When MgFeAlO4 [Imma] is calculated with DFT-r2SCAN (remark: not the ground state), the computed band gap is 2.07 eV.

When SrAu2ZnSn(100) surface [I-4m2] (8.8 Å film) is calculated with HISS, the computed band gap is 0.00 eV.

We ran EV93 on a thin film exposing the (10-10) face of TaW6 (about 10 Å thick ({541} on the underlying cubic axes), with Re for the outermost W) and found that its computed band gap is 0.00 eV.

When Y6BS5(010) surface [C2/m] (11.6 Å film) is calculated with DFT-PBEsol, the computed band gap is 0.00 eV.

When a thin film exposing the (100) face of FeCo4Ge (about 15 Å thick (on the ordered crystal's own axes)) is calculated with DFT-HSE06, the computed band gap is 0.00 eV.

We ran r²SCAN+D4 on 3R-AgAlO2 and found that its computed band gap is 1.89 eV. When it is measured, the band gap is 3.2 eV (3-layer polytype, powder, diffuse reflectance).

When BaCrO4 [Cmcm] is calculated with optB88-vdW, the computed band gap is 2.79 eV. Measurements on BaCrO4 (Pnma) find a band gap of 2.63 eV.

When ZnInNO(100) surface [Pca21] (5.9 Å film) is calculated with DFT-HSE06, the computed band gap is 1.75 eV.

When the (10-10) surface of Pd6InBi2 [P-62m] (6.5 Å film) is calculated with DFT-PBEsol, the computed band gap is 0.00 eV.

When a nanosheet of Ge2SbS3 [P21/m] (2 layers) is calculated with r²SCAN+SOC, the computed band gap is 0.00 eV.

We ran DFT-HSE06 on Ta4C2SbAs [P-6m2] and found that its computed band gap is 0.00 eV.

When corundum-type V2O3(11-20) surface (7.2 Å film) is calculated with DFT-HSE06 (remark: doubtful), the computed band gap is 0.99 eV. In experiments on bulk V2O3 (monoclinic, antiferromagnetic insulator, C2/c), the band gap is 0.75 eV (single crystal, optical conductivity).

We ran DFT-HSE06 on Bi2Sb2As3P [Cm] and found that its computed band gap is 0.00 eV.

When AsP3 [R3] is calculated with r²SCAN+D3(BJ), the computed band gap is 1.22 eV.

We ran DFT-HSE06 on Hf2CSe [P63/mmc] and found that its computed band gap is 0.00 eV.

When CsLiTlBi [R3m] is calculated with optB88-vdW, the computed band gap is 0.37 eV.

When PdAuAgIn [I-4m2] is calculated with DFT-r2SCAN, the computed band gap is 0.00 eV.

We ran DFT-HSE06 on the (11-20) surface of TiNbAlN [P-6m2] (4.5 Å film) and found that its computed band gap is 0.00 eV.

We ran HISS on the (110) surface of Ti3TaNb [C2/m] (6.4 Å film) and found that its computed band gap is 0.00 eV.

We ran SOGGA on pseudobrookite-type Sc2TiO5(001) surface (10.0 Å film) and found that its computed band gap is 3.43 eV.

We ran DFT-PBEsol on the (11-20) surface of SrPdF6 [R-3m] (3.6 Å film) and found that its computed band gap is 1.99 eV.

We ran PBEsol+DMFT on Ir2Cu2S3O3 [Cm] and found that its computed band gap is 0.00 eV.

We ran DFT-HSE06 on Pb2SnSTe2 [P-3m1] and found that its computed band gap is 0.60 eV.

When Mg3STe2 [Imm2] is calculated with rMS-RPBEl, the computed band gap is 2.51 eV.

We ran DFT-HSE06 on Tc2P3(100) surface [C2/m] (10.2 Å film) and found that its computed band gap is 0.00 eV.

We ran DFT-HSE06 on the (100) surface of BeCdSe2 [Pmn21] (7.8 Å film) and found that its computed band gap is 3.12 eV.

We ran DFT-PBEsol on Zr2PtGa2(100) surface [P4/mbm] (16.2 Å film) and found that its computed band gap is 0.00 eV.

We ran DFT-HSE06 on Ta12FeOsRu2 [Cm] and found that its computed band gap is 0.00 eV.

When BaAgAlSn2 [C2] is calculated with DFT-PBEsol, the computed band gap is 0.00 eV.

When Rh3Sn4(100) surface [C2/m] (18.8 Å film) is calculated with DFT-HSE06, the computed band gap is 0.00 eV.

When Cs2Pd3S4(110) surface [Fmmm] (5.4 Å film) is calculated with HISS, the computed band gap is 1.20 eV.

We ran DFT-HSE06 on MgInSiN3 [Cc] and found that its computed band gap is 3.35 eV.